First-principles data

- Ni2LaBaAs2 (space group P-3m1), (11-20) surface, film thickness 8.2 Å: MS1 work function Φ 3.2 eV
- cubic titanium disulfide (space group Fd-3m), Se_S, 3.12% Se substitution: hybrid DFT (HSE06) (remark: doubtful: the cell isn't fully relaxed) calculated widest band gap in the vicinity of the Fermi level 0.240 eV, calculated HOMO-LUMO energy gap ΔEHL 0.240 eV; vs expt.: undoped TiS2 (1T, P-3m1): band gap = 0.17 eV
- RhZnYGe2 (space group I-4m2), (100) surface, film thickness 6.0 Å: rMS-RPBEl calculated band-gap energy 0.0 eV
- GaZrSe (space group P4/nmm): DFT (LDA) density of states within about 0.4 eV of the Fermi energy 0.511 states/eV per atom
- Ag (space group Im-3m): r²SCAN-L volume per atom 18 Å3/atom; vs expt.: Ag (Fm-3m): volume = 17.06 Å³/atom (diffraction)
- Co3Cu2 (space group R-3m): DFT (r2SCAN) unit-cell edge length a 2.476 angstrom, lattice constant c 31.27 angstrom, density ρ 9.118 g cm⁻³, average nearest-neighbor distance 2.454 angstrom, minimum atomic pair distance r_min 2.421 angstrom
- PbSrBaGe (space group C2): r²SCAN+rVV10+SOC calculated band-gap energy 0.0 eV
- Cu2Ge (space group P4/nmm), neutral Cu-on-Ge antisite, 24-atom cell: hybrid DFT (HSE06) density of states within about 0.4 eV of the Fermi energy 0.275 states/eV per atom
- Bi2LaSb2 (space group Cmcm), (001) surface, film thickness 7.1 Å: hybrid DFT (HSE06) (remark: doubtful: it includes the strain energy of another functional's geometry) specific surface energy 0.4 J m-2
- CuLaCaSe2Te (space group Cmcm), As_Te, 1 out of 6: DFT (r2SCAN) (remark: doubtful: the moment doesn't fit the electron count, so bands are partly filled on this k-mesh) cell spin magnetic moment 0.658 μB, maximum local spin moment 0.120 μB
- ordered Cs0.5K0.5CN5O2 (space group P1): DFT (PBEsol) volume per atom 16 Å3/atom
- ordered Cd0.5Zn0.5O (space group Pna21): DFT (r2SCAN) formation energy -1.4 eV per atom
- ferroelectric lithium tantalate, S_O, 1 out of 24: hybrid DFT (HSE06) ΔE_sub 4.4 eV
- Bi2Pt2HfMg (space group I-42d): PET-OMat-S (machine-learned potential) frequency of the lowest Γ-point optical mode (negative values denote imaginary frequencies) 55.62 cm-1
- ordered Mg0.4Cd0.2Zn0.4O (space group C2), neutral Va_O (next to 2 Mg and 2 Zn), relative to the pure elements, supercell of 30 atoms: hybrid DFT (HSE06) (remark: doubtful: it includes the strain energy of another functional's geometry) E_f 4.9 eV
- La2GeMoO8 (space group I-4), neutral Va_Ge, relative to the pure elements, supercell of 48 atoms: DFT (r2SCAN) E_f 11.4 eV
- GeSi3C (space group R-3m), neutral C_Ge, simulation box of 40 atoms: GFN1-xTB (tight binding) density of states within about 0.4 eV of the Fermi energy 0.182 states/eV per atom
- SnZnCu4 (space group F-43m): r²SCAN+rVV10 density of states within about 0.4 eV of the Fermi energy 0.242 states/eV per atom
- MnNaRb2F6 (space group I4/mmm), Ni_Mn, 1 out of 4: DFT (PBEsol) (remark: doubtful: the moment doesn't fit the electron count, so bands are partly filled on this k-mesh) cell spin magnetic moment 13.17 μB, maximum local spin moment 3.120 μB
- Nb2IrSi2 (space group C2/m), Bi substituting for Si (next to 1 Ir, 7 Nb and 1 Si), 1 in 12: DFT (PBEsol) ΔE_sub 3.1 eV
- Co2MnScC (space group P2/m), Rh_Co, 1 out of 12: DFT (PBEsol) unit-cell edge length a 3.833 angstrom, b-axis lattice constant 3.780 angstrom, lattice constant c 3.815 angstrom, mean dopant–neighbour distance over the 2 closest atoms 2.025 angstrom, change in average atomic volume 1.450 %
- ordered Hf0.25Zr0.25Ti0.5SSe (space group C2/m): PET-OMat-S (machine-learned potential) (remark: doubtful: it includes the strain energy of another functional's geometry) formation energy -1.3 eV per atom
- HgRbF2Br (space group P21/m), (110) surface, film thickness 7.8 Å: HISS electron affinity 3.5 eV
- K2FrAs (space group Fm-3m): DFT (PBEsol) volume per atom 36 Å3/atom
- AgMn3N (space group P-4m2): DFT (r2SCAN) density of states within about 0.4 eV of the Fermi energy 0.494 states/eV per atom, maximum local spin moment 3.542 μB; vs expt.: AgMn3N (Pm-3m): ordered moment = 3.1 μB (powder, for Mn, 4.2 K, neutron diffraction)
- TiSTe (space group P2/m), two-dimensional structure, layer number N = 1: DFT (LDA) cleavage energy 0.3 J m-2
- ordered Sr0.5Ca0.5AuSn (space group P-3m1): DFT (PBEsol) (remark: doubtful) density of states within about 0.4 eV of the Fermi energy 0.374 states/eV per atom
- PbK2SSe (space group P-1): DFT (LDA) calculated widest band gap in the vicinity of the Fermi level 1.062 eV, calculated HOMO-LUMO energy gap ΔEHL 1.062 eV
- Ge2Si3C2 (space group Cm), neutral C_Ge (site 1 of 4), simulation box of 42 atoms: DFT (r2SCAN) density of states within about 0.4 eV of the Fermi energy 0.111 states/eV per atom
- ZrCuTlSe3 (space group Cmcm), (110) surface, film thickness 3.7 Å: DFT (PBEsol) specific surface energy 0.8 J m-2
- VNb2Ti3N6 (space group Pmm2), Sb_Nb (site 1 of 2), 1 out of 8: r²SCAN+D3(BJ)-ATM density of states within about 0.4 eV of the Fermi energy 0.442 states/eV per atom
- HfCo6Ge4 (space group P-6m2): PET-OMat-S (machine-learned potential) volume per atom 13 Å3/atom